First-principles data

## Rb2Pt3S4 [No. 69]
r²SCAN results
formation energy: -0.86 eV/atom

## Fe8Si3O16 [No. 1]
r²SCAN+U results
magnetic moment: 0.07 μB/atom

## Al3B2P5O20 [No. 1]
r²SCAN results
electronic permittivity by r2SCAN: 2.28

## D022 vanadium trialuminide
r²SCAN results
bulk modulus: 132 GPa

## NaNbS2 [No. 194]
GGA-PBE results
volume: 18.0 Å³/atom
observed: volume 17.81 Å³/atom (diffraction)

## Li2VH4 [No. 55]
r²SCAN results
magnetic moment: 0.00 μB/atom

## NiZnGe [No. 216], compare: mixture
GGA-PBE results
volume in PBE: 15.17 Å³ per atom
formation energy in PBE: -0.172 eV per atom

## MnFeAsO6 [No. 113], element: Fe
PBEsol+U+V results
mean U by linear response: 6.41 eV
mean V to the ligands by linear response: 1.19 eV
d share of the valence-band top by PBEsol+U+V: 5 %

## Ba2InO3Cl [P4/nmm]
r²SCAN+rVV10 results
density: 5.90 g/cm³
energy above competing phases: -31 meV/atom
cohesive energy: 5.08 eV/atom

## KAu4In2 [No. 140], NM calculation
r²SCAN results
density: 10.89 g/cm³
cohesive energy: 3.10 eV/atom
states at Fermi level: 0.25 per eV per atom

## LaAgTc2O6 [Pmma]
r²SCAN results
calculated least direct gap: 1.44 eV

## half-Heusler MgNiSb [No. 216]
GGA-PBEsol results
volume: 18.1 Å³/atom